Computed values

PBEsol predicts that Sc2NbSbO8 [Cm] has a lowest q = 0 optical phonon frequency ν_opt (minus sign if imaginary) of 73.63 cm⁻¹, an average high-frequency dielectric constant of 4.354 and a direction-averaged n(0) of 2.087.
PBE predicts that Hf₃ZrO₈ [Amm2] has a heat of formation of -3.49 eV/atom.
PET-OMat-S (machine-learned potential) gives LiCa₄GaAs₄ [Cm] (remark: without LO-TO splitting) an ω_max(Γ) of 453 cm⁻¹.
PBE predicts that LiBiTi₂O₆ [Pmm2] (+2.4% uniaxial deformation along [100]) (remark: doubtful) has a reciprocal of the direction-averaged inverse hole effective mass of 1.397 m_e.
PBEsol gives SrAl₂ZrO₆ [R32] a theoretical density of 5.334 g/cm^3, an average nearest-neighbor distance of 1.959 angstrom, a lattice parameter along the a axis of 5.269 angstrom and a length of lattice vector c of 12.77 angstrom.
PBE predicts that Bi2FeAlO6 [R3] (+1.6% biaxial strain in the (11-20) plane) has a length of lattice vector c of 14.10 angstrom, a theoretical density of 7.862 g/cm^3, an average nearest-neighbor distance of 1.998 angstrom, a shortest Fe–X distance (X in the first shell) of 1.957 angstrom, a maximum first-shell Fe–neighbour separation r_max of 2.303 angstrom and a lattice strain Δd/d_0 of the (112̄0) planes of -0.964 %.
PET-OMat-S (machine-learned potential) predicts that PdAg₄Cd₂In [R3̄m] (at 6 gigapascals) has an atomic volume of 17.8 A^3/atom.
PBEsol gives CsTe₂O₆ [R3̄m] a lattice parameter along the a axis of 7.344 angstrom, a length of lattice vector c of 18.32 angstrom, a theoretical density of 5.635 g/cm^3, an average nearest-neighbor distance of 2.088 angstrom, a shortest O–X distance (X in the first shell) of 1.923 angstrom and a maximum first-shell O–neighbour separation r_max of 2.086 angstrom. As measured, it has a = 7.279, c = 18.3 Å (298 K, diffraction).
PET-OMat-S (machine-learned potential) predicts that Hf₄AlN₃ [P6₃/mmc] has an elastic modulus C44 of 128.6 GPa, a Poisson's ratio (Voigt–Reuss–Hill average) of 0.242, a polycrystalline longitudinal elastic wave velocity v_l of 5.415 km/s, a transverse wave speed c_T in a polycrystalline solid of 3.160 km/s and a Debye temperature from elastic constants of 435.5 K.
r2SCAN gives face-centered cubic platinum a mean density of states in a window of roughly ±0.2 eV centred on E_F of 1.748 states/eV per atom, a ⟨v_F⟩ of 4.362 10⁵ m/s, a direction-averaged ω_p of 8.800 eV and a (ρλ)_avg over directions of 3.610 10⁻¹⁶ Ω m². Experimentally, it has a plasma energy of 5.1 eV.
PBE predicts that In₂AsSb [P4̄m2] (at 4.5 gigapascals) has a change in cell volume of -8.364 %.
MACE-MPA-0 (machine-learned potential) predicts that RuCo₂NiSi₄ [R3̄m] has a Voigt–Reuss–Hill shear modulus of 35.16 GPa, a Hill-averaged Young's modulus of 100.5 GPa, an elastic modulus C11 of 304.9 GPa, an elastic modulus C12 of 197.9 GPa, an elastic modulus C13 of 207.5 GPa and an elastic modulus C33 of 286.9 GPa.